HSE06 gives Nd5As4O12Cl3 (P2/c) (remark: 4f levels left out) a calculated band gap of 5.0 eV.
HSE06 predicts that Fe2Cs3Br8 (No. 12) has a calculated band gap of 0.8 eV.
HSE06 gives NbAl3Ca3Si2O14 (No. 150) a calculated band gap of 5.6 eV.
HSE06 gives ordered Cs1.5Rb0.5TcO4 (No. 12) a calculated band gap of 1.6 eV.
HSE06 predicts that Sn2SrTe3 (No. 26) has a calculated band gap of 0.9 eV.
HSE06 gives TiS2I2 (C2/m) a calculated band gap of 1.6 eV.
HSE06 gives MgP2O6 (No. 15) a calculated band gap of 7.9 eV.
HSE06 predicts that Li2In2GeS6 (Cc) has a calculated band gap of 3.1 eV. Experiment gives Li2In2GeS6 (Cc) a band gap of 3.45 eV.
HSE06 predicts that C24H32FeN2O10 (No. 2) has a calculated band gap of 1.7 eV.
r2SCAN+U predicts that MnNdO4 (No. 141) (remark: 4f levels left out) has a calculated band gap of 1.8 eV.
HSE06 gives Ac4Co3FeO12 (P-1) (remark: In HSE06's run a moment on Co fell from 1.57 to 0.16 μB. In many like cases that we examined, a state that kept its moment lay lower in HSE06, so this gap may be a higher state's, and far off) a calculated band gap of 1.8 eV.
HSE06 gives Ca2UO5 (P21/c) a calculated band gap of 4.0 eV.
HSE06 gives Am2FeBaS5 (No. 140) a calculated band gap of 0.0 eV.
HSE06 predicts that AlAg2LiF6 (No. 225) has a calculated band gap of 4.3 eV.
HSE06 gives Cs2ThBr8 (C2/m) a calculated band gap of 3.2 eV.
HSE06 gives Nb14Ba4O23 (No. 65) a calculated band gap of 0.0 eV.
HSE06 predicts that Hg2BaO2Cl2 (No. 127) has a calculated band gap of 3.0 eV.
HSE06 predicts that Sn2Ni9Ge (No. 123) has a calculated band gap of 0.0 eV.
HSE06 gives C23H22BrN3O3 (P1) a calculated band gap of 4.4 eV.
HSE06 predicts that Tb2SrSe4 (No. 62) (remark: 4f levels left out) has a calculated band gap of 2.1 eV.
HSE06 gives UPS (No. 129) a calculated band gap of 0.0 eV. In the lab, it shows a band gap of 0 eV (metallic, no gap).
r2SCAN+U predicts that Ca2Fe2O7 (Fd-3m) has a calculated band gap of 0.0 eV.
r2SCAN predicts that K2CsSbF6 (No. 146) has a calculated band gap of 5.0 eV.
HSE06 predicts that NaHgCrCl6 (P-31c) has a calculated band gap of 3.8 eV.